Simulation summary

* BaRuO2S [P4/mmm]: PBEsol (remark: doubtful) magnetic moment per atom 0.35 μB/atom
* trigonal K₄Zr₃V₂O₁₂ [P-3m1]: PBE+U magnetic moment per atom 0.10 μB/atom
* Fe3RhN [Pm-3m]: RPBE magnetic moment per atom 1.86 μB/atom [expt.: saturation moment per atom = 1.66 μB (powder, saturation magnetisation)]
* cubic Cr₄AlS₈ [F-43m], constrained to the Mo₄AlS₈ lattice: PBEsol magnetic moment per atom 0.57 μB/atom
* LaTiAl2O6 [R32], on the lattice of LaYAl2O6: HSE06 magnetic moment per atom 0.10 μB/atom
* FeNiB2 [I-4m2], +3.6% biaxial strain in the (100) plane: PBE magnetic moment per atom 0.32 μB/atom
* InCr2Mn3O9 [P63cm]: r²SCAN magnetic moment per atom 1.20 μB/atom
* rhombohedral Mn₂Co₄GaGe [R-3m]: PBEsol magnetic moment per atom 1.13 μB/atom
* tetragonal Sr₂RuNbO₆ [I4/m]: revPBE magnetic moment per atom 0.10 μB/atom
* IrCo2Pt [I-4m2]: PBEsol magnetic moment per atom 0.76 μB/atom
* cubic YFeNi₄Se₈ [F-43m], under an applied pressure of 4.5 GPa: PBEsol magnetic moment per atom 0.05 μB/atom
* CoPdBr₄, free-standing 2D crystal: optB86b-vdW magnetic moment per atom 0.53 μB/atom
* tetragonal Mn₂GaAl₂Si [P4mm]: LDA magnetic moment per atom 0.60 μB/atom
* rhombohedral BaCo₂SbAsO₈ [R3], constrained to the BaCo₂AsPO₈ lattice: PBE magnetic moment per atom 0.46 μB/atom
* orthorhombic Li₂CoCl₄ [Cmmm], ε_[010] = +0.5%, uniaxial: r²SCAN magnetic moment per atom 0.43 μB/atom [expt.: unstrained Li2CoCl4 (Cmmm): saturation moment per atom = 0.34 μB (powder, in a saturating field, 2.5 K, SQUID magnetisation at 70 kOe)]
* hexagonal CsCoCl₃ [P6₃/mmc], FM state: AM05 magnetic moment per atom 0.60 μB/atom
* Fe2Mo2O7 [Fdd2]: PBE+U magnetic moment per atom 0.00 μB/atom
* rhombohedral Sr₃InNiO₆ [R-3c]: r²SCAN magnetic moment per atom 0.09 μB/atom
* hexagonal Mn₃Sn [P6₃/mmc], (0001) biaxial strain, ε_∥ = +1.6%, ε_⊥ = 0: PBEsol magnetic moment per atom 1.27 μB/atom
* K3MoF6 [Fm-3m]: PBEsol magnetic moment per atom 0.30 μB/atom
* orthorhombic NaVF₅ [Pnma]: PBE+U magnetic moment per atom 0.14 μB/atom
* orthorhombic MnCoPtNi [Pmmm]: MS2 magnetic moment per atom 1.56 μB/atom
* tetragonal CoFe₃ [P4/mmm], (001) biaxial strain, ε_∥ = +1.5%, ε_⊥ = 0: LDA magnetic moment per atom 2.26 μB/atom [expt.: unstrained CoFe3 (phase not stated): saturation moment per atom = 2.5 μB (approximate peak value of Fe-Co alloys near this composition)]
* bcc Fe: PBEsol magnetic moment per atom 2.19 μB/atom [expt.: saturation moment per atom = 2.22 μB (ground state)]